Computed values

Calculations on MoNb (space group Pm-3m, #221) with DFT (PBEsol) yield a DOS near E_F (about ±0.2 eV) of 0.564 states/eV per atom, a mean Fermi velocity ⟨v_F⟩ of 8.698 10⁵ m/s, a G_H of 89.50 GPa, a modulus of elasticity (Hill average) of 238.4 GPa, an elastic stiffness coefficient c11 of 409.2 GPa and an elastic stiffness coefficient c12 of 149.6 GPa.

Calculations on CuNbO3 (space group Cc, #9) with DFT (PBEsol) yield a mean atomic volume of 10.8 Å3/atom. Measurements on CuNbO3 (C2/m) find a volume of 13.54 Å³/atom (diffraction).

With PET-OMat-S (machine-learned potential), we obtain for Ru2Co2Zn2SiGe (space group P-4m2) a mean atomic volume of 12.5 Å3/atom.

Calculations on Ag3BiO3 (space group R3c, #161) with mBJ yield a hole effective mass m_h* harmonically averaged over directions of 1.319 m_0.

With LDA (VWN), we obtain for HgMg2Se3 (space group P-3m1) (on the lattice of PbMg2Se3) (remark: doubtful) a DOS near E_F (about ±0.2 eV) of 0.122 states/eV per atom.

With DFT (PBE), we obtain for GeO2 (germania) (space group Pnma, #62) a frequency of the lowest Γ-point optical mode (negative values denote imaginary frequencies) of 90.40 cm⁻¹, a direction-averaged optical dielectric constant of 3.499 and an orientationally averaged refractive index in the long-wavelength limit of 1.871. When GeO2 (P42/mnm) is measured, the electronic permittivity is 4.4 (along c). When GeO2 (quartz, P3121) is measured, the refractive index is 1.735.

Calculations on Ag4InLa2Mg (space group P4/mmm, #123) with PET-MAD-S 1.6 (machine-learned potential) (remark: without LO-TO splitting) yield an ω_max(Γ) of 164 cm⁻¹.

With DFT (r2SCAN), we obtain for LiInTe2 (lithium indium telluride) (space group Fd-3m, #227) (remark: doubtful) a DOS near E_F (about ±0.4 eV) of 0.148 states/eV per atom.